calcium tantalum oxynitride (Pmc2$_1$), single point on the r2SCAN geometry by B3LYP => calculated energy gap 3.07 eV [experiment: CaTaO2N (alloy, Pnma): band gap = 2.6 eV]
defect chalcopyrite mercury gallium selenide (I$\bar{4}$), geometry from r2SCAN plus rVV10 nonlocal correlation by LC-ωPBE => calculated energy gap 6.30 eV [experiment: band gap = 1.95 eV]
yttrium platinum antimonide (F$\bar{4}$3m), single point on the r2SCAN geometry by HSE06 with spin-orbit coupling => calculated energy gap 0.57 eV [experiment: band gap = 0.16 eV (high-temperature resistivity)]
ferroelectric LN (R3c), single point on the r2SCAN geometry by G0W0@r2SCAN => calculated energy gap 5.37 eV [experiment: band gap = 4.19 eV (ultraviolet reflectivity)]
wurtzite magnesium telluride by rVV10 => calculated energy gap 2.16 eV [experiment: band gap = 3.49 eV (β, wurtzite, direct)]
KPb2Cl5 (P21/c), on the r2SCAN+rVV10 structure by G0W0@HSE06 (remark: it relaxed far from the starting structure) => calculated energy gap 5.81 eV [experiment: band gap = 4.79 eV (monoclinic)]
laurite (ruthenium disulphide), single point on the r2SCAN geometry by HSE06 with spin-orbit coupling => calculated energy gap 1.71 eV [experiment: band gap = 1.4 eV]
RuIn3 (P42/mnm), on the r2SCAN structure by QSGW => calculated energy gap 0.34 eV
orthorhombic calcium tin oxide by RPBE => calculated energy gap 2.19 eV [experiment: optical gap = 4.44 eV (at an unstated temperature)]
α-magnesium hydride (P4$_2$/mnm), single point on the r2SCAN geometry by QSGW => calculated energy gap 7.39 eV
rubidium iron molybdate (P$\bar{3}$m1) by vdW-DF3-opt2 => calculated energy gap 1.07 eV
cadmium(II) chloride (R$\bar{3}$m) by optB88-vdW => calculated energy gap 3.28 eV [experiment: band gap = 6.4 eV (single crystal, near-normal-incidence reflectance)]
lanthanum oxybromide (P4/nmm), single point on the r2SCAN geometry by DD-RSH-CAM with spin-orbit coupling => calculated energy gap 6.24 eV [experiment: band gap = 5.35 eV (powder, diffuse reflectance)]
Ag5SbS4 (Cmc21), on the r2SCAN structure by an optimally tuned hybrid with spin-orbit coupling => calculated energy gap 1.60 eV [experiment: band gap = 1.62 eV (stephanite, powder, diffuse reflectance spectroscopy)]
InSb$_2$S$_4$Cl (C2/m) by HSEsol => calculated energy gap 2.18 eV [experiment: band gap = 1.8 eV (UV-vis diffuse reflectance)]
sillenite-type Bi$_{12}$GeO$_{20}$, single point on the r2SCAN geometry by G0W0@r2SCAN => calculated energy gap 3.84 eV [experiment: band gap = 3.25 eV (optical)]
SmCsGeSe$_4$ (P2$_1$2$_1$2$_1$) by r2SCAN+rVV10 (remark: 4f levels left out) => calculated energy gap 2.05 eV [experiment: band gap = 2.2 eV (orthorhombic)]
rutile manganese difluoride by OFR2 => calculated energy gap 2.16 eV [experiment: band gap = 9.0 eV (rutile)]
perite (BiPbO$_2$Cl), single point on the r2SCAN geometry by r2SCAN with spin-orbit coupling => calculated energy gap 2.38 eV [experiment: optical gap = 2.45 eV (at an unstated temperature, by diffuse reflectance, on a powder)]
InNaSe$_2$ (R$\bar{3}$m), single point on the r2SCAN geometry by r2SCAN0 => calculated energy gap 2.78 eV
chalcopyrite cadmium silicon phosphide by HSEsol => calculated energy gap 1.90 eV [experiment: band gap = 2.2 eV]
VNa$_3$B$_6$O$_{13}$ (P2$_1$2$_1$2$_1$) by optB86b-vdW => calculated energy gap 3.38 eV
tungsten oxide tetrafluoride (P$\bar{1}$) by r2SCAN+rVV10, corrected for spin-orbit coupling => calculated energy gap 4.80 eV
GaV4S8 (F-43m) by r2SCANh => calculated energy gap 0.92 eV [experiment: band gap = 0.26 eV (cubic lacunar spinel, single crystal, 300 K, infrared reflectivity)]
zirconium tungstate (P2$_1$3) by r2SCAN0 => calculated energy gap 6.40 eV [experiment: band gap = 4.0 eV (powder)]
monoclinic lithium metazirconate (C2/c) by HSEsol => calculated energy gap 5.54 eV [experiment: smallest direct gap = 5.5 eV (powder, UV-vis diffuse reflectance)]
HgCs$_2$Se$_2$ (Pbam) by r2SCANh => calculated energy gap 2.85 eV [experiment: band gap = 2.9 eV (powder, diffuse reflectance)]
ferberite (FeWO4) (P2/c) by HSEsol => calculated energy gap 2.11 eV
tetragonal CsPb2Br5 (I4/mcm) by HSE06+D3 => calculated energy gap 3.85 eV [experiment: optical gap = 3.54 eV (tetragonal layered, powder, solid-state electronic absorption)]
Na2Ti3O7 (P21/m) by HSEsol => calculated energy gap 4.91 eV [experiment: optical gap = 3.7 eV (pristine, undoped, UV-vis diffuse reflectance)]
CsScSe$_2$O$_6$ (Pnma) by PBE0 => calculated energy gap 6.65 eV [experiment: optical gap = 5.2 eV (298 K, UV-vis diffuse reflectance)]
potassium metasilicate (P2$_1$/c) by PBE+D3 => calculated energy gap 3.99 eV